Simulation summary

1. BiSbSe2Te [R3m]: r2SCAN+D3(BJ) calculated smallest direct gap 0.789 eV; vs experimental value: BiSbSe2Te (tetradymite solid solution, R-3m): band gap = 0.3 eV (77 K, scanning tunneling spectroscopy)